First-principles data

## Fe₃Pt₄Cu (P4/mmm)
DFT (LDA) results
magnetization M: 1.19 Bohr magnetons per atom

## CuP2MoSe6 (C2)
optPBE-vdW results
magnetization M: 0.30 Bohr magnetons per atom

## Li₂PbMnCl₆ (P1̄), spins up-up-down
CAM-B3LYP results
magnetization M: 0.17 Bohr magnetons per atom

## Co₈NiAg (P3m1), +3% biaxial strain in the (11-20) plane
OFR2 results
magnetization M: 1.43 Bohr magnetons per atom

## NiGa₂S₄ (C2/m)
rev-vdW-DF2 results
magnetization M: 0.00 Bohr magnetons per atom

## LaMn₂In₂B (P4/mmm), on the lattice of LaRu2In2B
LAK results
magnetization M: 0.91 Bohr magnetons per atom

## CsRbNiBr5 (Imm2)
DFT (PBEsol) results
magnetization M: 0.12 Bohr magnetons per atom

## CrV₂CN₂ (I4/mmm), on the lattice of CrNb2CN2
DFT (r2SCAN) results
remark: doubtful
magnetization M: 0.92 Bohr magnetons per atom

## Ca₂MnS₃ (C2/m)
TASK results
magnetization M: 0.00 Bohr magnetons per atom

## Ta₂CrGe₃C₆ (P3m1)
DFT (r2SCAN) results
magnetization M: 0.21 Bohr magnetons per atom

## Ti₂WCo₃AlGe₂ (Pm)
HSE03 results
magnetization M: 0.33 Bohr magnetons per atom

## Cu2As2O7 (C2/m), -1.6% uniaxial strain along [001]
DFT (r2SCAN) results
magnetization M: 0.18 Bohr magnetons per atom

## NdPt₂SiGe (I4mm)
DFT (PBEsol) results
magnetization M: 0.69 Bohr magnetons per atom

## Zr5Ti3Co2Ag6 (I4mm), at 2.5 GPa
DFT (PBEsol) results
magnetization M: 0.09 Bohr magnetons per atom

## FeSbO₄ (I4₁md), spins alternating (001) planes
SCAN results
magnetization M: 0.00 Bohr magnetons per atom

## wolframite-type NiMoO₄ (P2/c), at 20 GPa
PBEsol+U results
magnetization M: 0.33 Bohr magnetons per atom

## Sr₂RuZnO₆ (I4/m)
HISS results
magnetization M: 0.20 Bohr magnetons per atom

## Zr4Ir2Co (R-3m), +2% biaxial strain in the (0001) plane
DFT (r2SCAN) results
magnetization M: 0.18 Bohr magnetons per atom

## ilmenite NiTiO₃ (R3̄)
HLE17 results
magnetization M: 0.40 Bohr magnetons per atom
measured: saturation moment per atom 0.446 μB (in a saturating field, 1.5 K, pulsed-field magnetisation)

## FeIr₄Si₂ (R3̄m)
DFT (LDA) results
magnetization M: 0.47 Bohr magnetons per atom

## MnCo₂Zn (Fm3̄m)
OFR2 results
magnetization M: 0.84 Bohr magnetons per atom

## MnRu₂Sb (Fm3̄m)
hybrid DFT (HSE06) results
magnetization M: 1.05 Bohr magnetons per atom

## FeIr3 (Pm-3m), +1.5% biaxial strain in the (111) plane
DFT (r2SCAN) results
magnetization M: 0.00 Bohr magnetons per atom

## MnFe₃Te₄ (P4̄2m)
rev-vdW-DF2+SOC results
magnetization M: 0.04 Bohr magnetons per atom